First-principles data

Sr$_{2}$AgZn (Amm2) by r2SCAN meta-GGA => bulk modulus B 28 GPa
SrBi$_{2}$O$_{4}$ (C2/m) by r2SCAN meta-GGA => magnetic moment 0.00 μB per atom
low-pressure Mg$_{3}$BN$_{3}$ by PBE0 => calculated electronic band gap 3.30 eV
Ba2AlTe4 (P21/m) by r²SCAN+rVV10 => formation enthalpy -1.43 eV per atom
Ga$_{15}$HfSe$_{40}$ (P1) by HSE06 hybrid DFT => calculated electronic band gap 0.95 eV
Co$_{2}$Ir(001) (Cm) by r²SCAN+rVV10 => surface energy σ 2.77 J/m²
CuMg$_{2}$InS$_{4}$ (I$\bar{4}$2m) by r2SCAN meta-GGA => formation enthalpy -1.14 eV per atom
Rb$_{4}$SiTe$_{4}$ (P4$_{2}$/nmc) by r²SCAN+rVV10 => ρ$_{calc}$ 3.83 g/cm^3, decomposition energy (negative if stable) 19 meV/atom, E$_{coh}$ per atom 3.00 eV per atom
Pt$_{2}$Sn$_{3}$(10$\bar{1}$0) (P6$_{3}$/mmc) by r²SCAN+rVV10 => surface energy σ 1.03 J/m²
Y$_{3}$VCo$_{8}$ (R$\bar{3}$m) by r2SCAN meta-GGA => formation enthalpy -0.03 eV per atom
NaBa$_{3}$SbO$_{6}$(11$\bar{2}$0) (R$\bar{3}$c) by r2SCAN meta-GGA => surface energy σ 0.85 J/m²
Nd$_{2}$Te$_{5}$ (Cmcm) by r²SCAN+D4 => exfoliation energy per unit area 18.31 meV Å⁻²
Ag$_{2}$BeSiSe$_{4}$ (I$\bar{4}$) by r2SCAN meta-GGA => formation enthalpy -0.48 eV per atom
Ag2GeSeS2 (Cmc21) by r2SCAN meta-GGA => calculated electronic band gap 0.78 eV
Cu2CdGeTe2Se2 (C2) by HSE06+D3 => V/N 24.7 Å^3/atom
Bi$_{3}$InO$_{6}$ (R$\bar{3}$) by evGW0 => calculated electronic band gap 3.76 eV
La$_{5}$Os$_{2}$O$_{12}$ (C2/m) by r2SCAN meta-GGA => magnetic moment 0.00 μB per atom
ordered Ge$_{0.125}$Si$_{0.875}$ (P$\bar{4}$3m) by HSE06 hybrid DFT => calculated electronic band gap 0.95 eV
KSbO$_{3}$(331) (Fd$\bar{3}$m) by r²SCAN+rVV10 (remark: perhaps lowered by a distortion) => surface energy σ 1.49 J/m²
In$_{3}$Te$_{2}$Se$_{2}$ (C2/m) by r²SCAN+rVV10 => Wulff shape elongation 1.22, Wulff shape flatness 1.16, percentage of total facet area from the dominant form in the equilibrium morphology 29 %, weighted surface energy of the Wulff shape 0.363 J/m², formation energy at a particle size of 5 nm -0.430 eV per atom, equilibrium crystal shape (ECS) sphericity Ψ 0.90
β-ZnC$_{2}$O$_{4}$ by HSE06 hybrid DFT => calculated minimum direct energy gap 5.20 eV
HgCd$_{2}$Te$_{3}$(010) (Cc), against: CdTe by band alignment in G0W0 (on r²SCAN's bands) => IP (G0W0) 6.06 eV, electron affinity χ at the G_0W_0 level 5.02 eV, conduction-band discontinuity ΔE$_{C}$ with respect to CdTe (one-shot GW) -0.53 eV, G0W0 hole injection barrier from CdTe -0.23 eV, limiting energy barrier from CdTe calculated with one-shot GW -0.53 eV
CuZn2GaTe4 (I-42m) by QSGW with the vertex => fundamental gap from vertex-corrected quasiparticle self-consistent GW 2.01 eV, E$_{g}$^dir (QSGW + vertex) 2.01 eV
La$_{2}$Ni$_{3}$Zn (Fmmm) by revTPSS => V/N 19.4 Å^3/atom
Sr$_{2}$Mg$_{12}$Pt$_{7}$ (P$\bar{6}$) by r2SCAN meta-GGA => formation enthalpy -0.76 eV per atom
Cu4ZrTe4 (P-43m) by r²SCAN+rVV10 => V/N 24.5 Å^3/atom
HgRh$_{2}$S$_{4}$ (Fd$\bar{3}$m) by r2SCAN meta-GGA => V/N 19.0 Å^3/atom
In2V2O7 (Fd-3m) by HSE06 hybrid DFT => calculated minimum direct energy gap 2.64 eV
NbIrTe$_{4}$(10$\bar{1}$) (P2/m) by r²SCAN+rVV10 (remark: perhaps lowered by a distortion) => surface energy σ 0.27 J/m²
B2 NiSi (Pm$\bar{3}$m) by r2SCAN meta-GGA => formation enthalpy -0.23 eV per atom; vs expt.: NiSi (Pnma): formation enthalpy -86.3 kJ/mol
PbZrO$_{3}$ (Amm2) by HSE06 hybrid DFT => calculated minimum direct energy gap 3.97 eV
Sc$_{2}$Au(112) (Pnma) by r2SCAN meta-GGA => surface energy σ 1.49 J/m²